{"formula": "BN", "case": "sheet", "xc": "HSE06 hybrid DFT", "ionization potential [eV]": 6.61}
{"formula": "rock-salt MgS", "sg": "Fm-3m", "case": "+1% biaxial strain in the (001) plane", "xc": "DFT (PBEsol)", "remark": "without LO-TO splitting", "top optical phonon [cm⁻¹]": 259, "experimental value": "unstrained MgS (Fm-3m): highest zone-centre phonon = 240 cm⁻¹ (infrared spectroscopy)"}
{"formula": "ordered CsCl0.5Br0.5", "sg": "P4/mmm, No. 123", "case": "+3% biaxial strain in the (001) plane, other dimensions held", "xc": "r2SCAN meta-GGA", "mean electron mass [electron masses]": 0.35}
{"formula": "Ta3Al3N8", "sg": "Pm, No. 6", "case": "-0.75% biaxial strain in the (001) plane", "xc": "HSE06@PBE", "calculated smallest direct gap [eV]": 3.740}
{"formula": "Ti2SnSr3O9", "sg": "Cmmm, No. 65", "case": "+2.4% biaxial strain in the (001) plane", "xc": "DFT (PBEsol)", "volume [Å³ per atom]": 12.8}
{"formula": "wurtzite AlN", "case": "-4.5% biaxial strain in the (11-20) plane", "xc": "DFT (PBEsol)", "mean electronic relative permittivity": 4.509, "long-wavelength refractive index (mean over directions)": 2.123, "experimental value": "unstrained AlN (P63mc): electronic permittivity = 4.6, refractive index = 2.15 (infrared)"}
{"formula": "RuBiO3", "sg": "P4mm, No. 99", "xc": "PW91", "density of states within about 0.4 eV of the Fermi level [states/eV per atom]": 0.540}
{"formula": "Mg3P2", "sg": "Pn-3m, No. 224", "xc": "rSCAN", "remark": "doubtful: it includes the strain energy of another functional's geometry", "energy of formation [eV per atom]": -0.64, "experimental value": "Mg3P2 (Ia-3): formation enthalpy = -464.6 kJ/mol, or -0.9631 eV/atom (298 K, relative to white phosphorus)"}
{"formula": "Cu2CdTiS4", "sg": "I-42m", "xc": "PET-MAD-S 1.6 (machine-learned potential)", "remark": "without LO-TO splitting", "top optical phonon [cm⁻¹]": 398}
{"formula": "Pd2Au3Ag", "sg": "C2/m", "case": "+1% biaxial strain in the (001) plane", "xc": "vdW-DF2", "calculated band gap [eV]": 0.00}
{"formula": "double perovskite BiCuCs2Cl6", "xc": "SevenNet-l3i5 (machine-learned potential)", "remark": "without LO-TO splitting", "top optical phonon [cm⁻¹]": 230}
{"formula": "ordered In0.5Al0.5MnSn", "sg": "P4mm, No. 99", "case": "spins ferromagnetic", "xc": "DFT-LDA", "energy of formation [eV per atom]": 0.07}
{"formula": "wurtzite AlP", "sg": "P63mc, No. 186", "case": "-2.4% biaxial strain in the (11-20) plane", "xc": "WC", "mean electron mass [electron masses]": 0.32}
{"formula": "TaKO3", "sg": "Amm2, No. 38", "xc": "DFT-LDA", "calculated band gap [eV]": 2.13, "experimental value": "TaKO3 (Pm-3m): band gap = 3.5 eV (powder, diffuse reflectance)"}
{"formula": "orthorhombic NiSi", "sg": "Pnma, No. 62", "case": "+1% uniaxial strain along [010], other dimensions held", "xc": "LDA (VWN)", "density of states within about 0.2 eV of the Fermi level [states/eV per atom]": 0.256}
{"formula": "Ga2SiTe", "sg": "P3m1, No. 156", "case": "+1% biaxial strain in the (0001) plane", "xc": "r2SCAN+rVV10", "volume [Å³ per atom]": 25.9}
{"formula": "GeSe", "case": "sheet, +1.5% biaxial strain in its plane", "xc": "DFT (PBE)", "electron affinity [eV]": 3.51}
{"formula": "Bi2Pt", "sg": "P-3m1, No. 164", "case": "started as C2/m", "xc": "PET-MAD-S 1.6 (machine-learned potential)", "volume [Å³ per atom]": 27.4, "experimental value": "Bi2Pt (Pa-3): volume = 25.08 Å³/atom (diffraction)"}
{"formula": "ZrNbN2", "sg": "P-6m2", "xc": "SevenNet-l3i5 (machine-learned potential)", "remark": "without LO-TO splitting", "top optical phonon [cm⁻¹]": 725}
{"formula": "CdZn2Mg3O6", "sg": "Pm, No. 6", "case": "-2.4% uniaxial strain along [010], other dimensions held", "xc": "r2SCAN meta-GGA", "mean distance to the nearest neighbour [Å]": 1.970, "shortest distance from Mg to its first shell of neighbours [Å]": 1.936, "longest distance from Mg to its first shell of neighbours [Å]": 1.988}
{"formula": "InSc2YN4", "sg": "Cmme, No. 67", "xc": "PET-MAD-S 1.6+D3(BJ) (machine-learned potential)", "energy of formation [eV per atom]": -1.63}
{"formula": "CdO", "case": "sheet, +2.4% biaxial strain in its plane", "xc": "DFT-LDA", "remark": "doubtful", "energy relative to the unstrained cell [meV/atom]": 26.48, "mean in-plane stress, positive in tension [N/m]": 3.504}
{"formula": "Hf5CN4", "sg": "R-3m, No. 166", "case": "+0.75% uniaxial strain along [1-100]", "xc": "PET-MAD-S 1.6 (machine-learned potential)", "energy relative to the unstrained cell [meV/atom]": 0.558, "uniaxial stress, positive in tension [GPa]": 2.167}
{"formula": "C3Sn3N8", "sg": "P-6, No. 174", "case": "at 10 GPa", "xc": "PET-OMat-S (machine-learned potential)", "volume [Å³ per atom]": 9.9}